Simulation summary

[r2SCAN] MgZrPd2 (#123): cell volume per atom = 17.5 Å³ per atom
[PET-MAD-S 1.6 (machine-learned potential)] Y4Rh3Pt (#123), (110) biaxial strain, ε = +3%: cell volume per atom = 20.9 Å³ per atom
[PET-OMat-S (machine-learned potential)] MgAu5P (P4/mmm): cell volume per atom = 18.2 Å³ per atom
[GFN1-xTB (tight binding)] RuO2 (#136), (110) biaxial strain, ε = -0.5%: cell volume per atom = 10.5 Å³ per atom; vs experiment: unstrained RuO2 (P42/mnm): volume = 10.45 Å³/atom (diffraction)
[HSE06] ZrCo3Ge2Si2 (#6): cell volume per atom = 13.6 Å³ per atom
[r2SCAN0] BeCdGe2As4 (#121): cell volume per atom = 21.8 Å³ per atom
[LDA] MnCo (#221), +4.5% [001] uniaxial strain: cell volume per atom = 10.9 Å³ per atom
[HSE06] Zr2B3 (#63), -1% [001] uniaxial strain: cell volume per atom = 11.4 Å³ per atom
[r2SCAN] Y2MnZrS6 (#146), FM configuration: cell volume per atom = 23.0 Å³ per atom
[PBEsol] BaSrY2O5 (#2), ordered P-1 structure with 0% unlike-atom pairs: cell volume per atom = 16.3 Å³ per atom
[PBEsol] RhFeNi2O6 (#146), ordered R3 structure with 50% unlike-atom pairs (remark: doubtful): cell volume per atom = 9.2 Å³ per atom
[HSE06] CoPdS2 (#187): cell volume per atom = 15.1 Å³ per atom